We ran r2SCAN on Zr2Fe3Ru [P63/mmc] and found that its compression modulus is 154 GPa. When In₄LaSc₂Y [R3̄m] is calculated with r2SCAN, the compression modulus is 62 GPa. When NdNi2Ge2 [I4/mmm] is calculated with r2SCAN, the compression modulus is 123 GPa. When OSr [P6₃/mmc] is calculated with r2SCAN, the compression modulus is 92 GPa. Experimentally, OSr (rocksalt, Fm-3m) has a bulk modulus of 88 GPa (adiabatic). When Sc2MnGaC [P4/mmm] is calculated with r2SCAN, the compression modulus is 109 GPa. We ran r2SCAN on Mg₃PdZn₈ [R3m] and found that its compression modulus is 89 GPa. When RhSc₂Zn₃ [R3̄m] is calculated with r2SCAN, the compression modulus is 116 GPa. When Nb₂O₉Sr₃Zn [P3̄m1] is calculated with r2SCAN, the compression modulus is 157 GPa. We ran r2SCAN on InMgSn₆ [P4/mmm] and found that its compression modulus is 50 GPa. We ran r2SCAN on CuGe₂LaRh [I4̄m2] and found that its compression modulus is 113 GPa. When C₆H₃B₃F₉K₃ [P1̄] is calculated with r²SCAN+rVV10, the compression modulus is 22 GPa. When AlGeMn₄ [Pmc2₁] is calculated with r2SCAN, the compression modulus is 81 GPa. We ran r2SCAN on Ge₂Hf₂Ir [P4/mbm] and found that its compression modulus is 180 GPa. We ran r2SCAN on B₇MnNb₃ [Cmcm] and found that its compression modulus is 278 GPa. When (NH4)2Mn3(P2O7)2·2H2O [P21/c] is calculated with r²SCAN+U+rVV10, the compression modulus is 57 GPa. We ran r2SCAN on Sn₂YZn [P4/nmm] and found that its compression modulus is 67 GPa. We ran r2SCAN on CaMg₂MnSe₄ [I4/mmm] and found that its compression modulus is 63 GPa. We ran r2SCAN on LaPdSi₂Zn [I4̄m2] and found that its compression modulus is 113 GPa. We ran r2SCAN on AlSn₃Zr₂ [Amm2] and found that its compression modulus is 96 GPa. When Ga₄LaMg₂ [Immm] is calculated with r2SCAN, the compression modulus is 61 GPa. When hexagonal WC [P-6m2] is calculated with r2SCAN, the compression modulus is 405 GPa. Experiment gives it a bulk modulus of 383.8 GPa (polycrystal, ultrasonic velocities to 14 GPa). We ran r2SCAN on Pr2O2Se [P-3m1] and found that its compression modulus is 105 GPa. When Cs3NaIrO6 [R-3c] is calculated with r2SCAN, the compression modulus is 38 GPa. We ran r2SCAN on Ta4AlC2S [P-6m2] and found that its compression modulus is 207 GPa. When In5As3S3 [Pmm2] is calculated with r²SCAN+rVV10, the compression modulus is 37 GPa. When Sc4CSe3 [Cmmm] is calculated with r2SCAN, the compression modulus is 99 GPa. We ran r2SCAN on B₆Pr [Pm3̄m] and found that its compression modulus is 182 GPa. We ran r2SCAN on Ti3NiIr2InAl2 [Amm2] and found that its compression modulus is 176 GPa. When Ba₃Sn₃Zn [C2/m] is calculated with r2SCAN, the compression modulus is 32 GPa. When La₈PSb₃Te₄ [R3̄m] is calculated with r²SCAN+rVV10, the compression modulus is 60 GPa. When O₉P₃Ru [P1̄] is calculated with r2SCAN, the compression modulus is 26 GPa. We ran r²SCAN+rVV10 on C₉H₁₀HoN₃O₉ [P1̄] and found that its compression modulus is 29 GPa.